Calculated properties

Li11Ti5O16 (P-1) | HSE | computed minimum vertical gap between the valence and conduction bands 4.61 eV
w-InN | HSE | computed minimum vertical gap between the valence and conduction bands 0.67 eV | computed Eg^SOC 0.67 eV; vs lab value: band gap = 0.7 eV (wurtzite, 298 K, approximate), band gap = 0.69 eV (wurtzite, 298 K)
Ca₆ZrO₈ (Fm-3m) | HSE | computed minimum vertical gap between the valence and conduction bands 5.76 eV | computed Eg^SOC 5.73 eV
ordered Bi₂Te₀.₅Se₂.₅ (P2/m) | HSE | computed minimum vertical gap between the valence and conduction bands 0.95 eV
K7LiSi8 (Pa-3) | HSE | computed minimum vertical gap between the valence and conduction bands 2.40 eV
anatase (TiO₂) | HSE | computed minimum vertical gap between the valence and conduction bands 3.99 eV; vs lab value: smallest direct gap = 3.5 eV (anatase)
BeCN2 (Pbcm) | HSE | computed minimum vertical gap between the valence and conduction bands 2.63 eV
MgPdTeO6 (P312) | r²SCANh | computed minimum vertical gap between the valence and conduction bands 3.13 eV | crystal density 5.89 g/cc | formation energy ΔEcp relative to the most competing phases -6 meV/atom
In₂O₃ (Pnma) | HSE | computed minimum vertical gap between the valence and conduction bands 1.74 eV | computed Eg^SOC 1.68 eV; vs lab value: In2O3 (Ia-3): optical gap = 3.7 eV (roughly, the onset of strong absorption, above a weak onset, at an unstated temperature); In2O3 (cubic, Ia-3): band gap = 2.8 eV
CoTi₃O₇ (P-1) | HSE | computed minimum vertical gap between the valence and conduction bands 3.05 eV
Sr₄GeP₄ (P-43n) | HSE | computed minimum vertical gap between the valence and conduction bands 1.76 eV | computed Eg^SOC 1.73 eV
La2HfO5 (Pnma) | HSE | computed minimum vertical gap between the valence and conduction bands 5.61 eV